Calculated properties

With DFT-PBEsol, we obtain for sinoite (disilicon dinitride oxide) a volume per atom of 12.0 Å³/atom. As measured, it has a volume of 11.76 Å³/atom (diffraction).